First-principles data

Tl8C4Te2SeS (space group R3m) | PET-OMat-S+D3(BJ) (machine-learned potential) | volume 25 Å³/atom
orthorhombic perovskite BaPbO3, started as C2/m | LDA (remark: doubtful: it includes the strain energy of another functional's geometry) | energy relative to the Imma structure 0.01 meV/atom
YTaO4 (space group I41md) | GGA-PBE | volume 13 Å³/atom; vs expt.: YTaO4 (P2/c): volume = 12.22 Å³/atom (diffraction)
SrHgPbSe3 (space group P-6) | GGA-PBE | mean electron effective mass 0.49 m_e
GeBi2Te4, 2D form, +1.5% biaxial strain in its plane | HSE06 | computed smallest direct gap 0.764 eV
TaW2Mo3 (space group Pm), -0.75% uniaxial strain along [100] | PET-MAD-S 1.6 (machine-learned potential) | energy relative to the unstrained cell 0.736 meV/atom | uniaxial stress, positive in tension -1.972 GPa
hexagonal close-packed Ru, +3.38% shear strain between [0001] and [1-100] | GGA-PBEsol | density of states within about 0.2 eV of the Fermi level 0.786 states/eV per atom | mean Fermi velocity 6.913 10⁵ m/s | energy relative to the unstrained cell 9.610 meV/atom | shear stress 6.835 GPa
ordered ZnS0.5Se0.5 (space group P-4m2) | GGA-PBEsol | energy relative to the P3m1 structure -5.76 meV/atom
TiNiAl2 (space group I4/mmm) | r²SCAN (remark: doubtful) | volume 14 Å³/atom
cuprite (Cu2O), +2.4% biaxial strain in the (111) plane | GGA-PBEsol (remark: without LO-TO splitting) | highest zone-center phonon frequency 659 cm-1; vs expt.: unstrained Cu2O (Pn-3m): highest zone-centre phonon = 79 meV (Γ4- (Γ15-) mode)
Rb2SrCaBr6 (space group P21/c) | r²SCANh | computed smallest direct gap 5.812 eV
WO3 (space group Pm-3m), +2% uniaxial strain along [001] | GW (G₀W₀@LDA) | computed band gap 1.1 eV; vs expt.: unstrained WO3 (P21/c): band gap = 2.6 eV
MoVS3Te (space group P3m1), -1.2% biaxial strain in the (0001) plane | PBE+D3(BJ) | strain normal to the (0001) plane 0.488 %
ordered Zr0.5Ti0.5O2 (space group Cm), +2.4% biaxial strain in the (010) plane | PET-MAD-S 1.6 (machine-learned potential) | energy relative to the unstrained cell 12.90 meV/atom | mean in-plane stress, positive in tension 6.124 GPa
GaAlP2 (space group P-4m2) | MACE-MPA-0+D3(BJ) (machine-learned potential) | bulk modulus 93 GPa
NbSiC2 (space group P3m1), -2.4% uniaxial strain along [0001] | r²SCAN | computed band gap 0.0 eV
NbW2MoS8 (space group P3m1) | PBE+D3(BJ) | lattice constant a 3.187 Å | lattice constant c 24.05 Å | density 6.381 g/cm³ | mean distance to the nearest neighbour 2.419 Å | shortest distance from W to its first shell of neighbours 2.413 Å | longest distance from W to its first shell of neighbours 2.414 Å
NbSi2 (space group Cmcm) | r²SCAN+SOC (remark: doubtful: it includes the strain energy of another functional's geometry) | formation energy -0.4 eV/atom; vs expt.: NbSi2 (P6222): formation enthalpy = -32.1 kcal/mol (298 K)
SnGeBi2Te5 (space group Cm), +3.6% uniaxial strain along [100] | GGA-PBEsol | energy relative to the unstrained cell 6.287 meV/atom | uniaxial stress, positive in tension 1.712 GPa
NaAg3I4 (space group P-43m), +1.5% biaxial strain in the (001) plane | GFN1-xTB (tight binding) | volume 37 Å³/atom
TiSiO4 (space group C2), +2% biaxial strain in the (001) plane | MS2 (remark: doubtful) | mean electron effective mass 7.66 m_e
SbGaNP (space group Pm), +0.75% uniaxial strain along [001] | GGA-PBEsol | volume 19 Å³/atom
ZrPtSe4 (space group P-3m1), -0.8% biaxial strain in the (0001) plane | GFN1-xTB (tight binding) (remark: doubtful: it relaxed to a cell whose proportions differ from the given one's by over 8%) | density of states within about 0.2 eV of the Fermi level 0.354 states/eV per atom | energy relative to the unstrained cell 0.809 meV/atom | mean in-plane stress, positive in tension -0.895 GPa
RuPdZnPb (space group P4mm), -1.6% biaxial strain in the (001) plane | GGA-PBE | volume 17 Å³/atom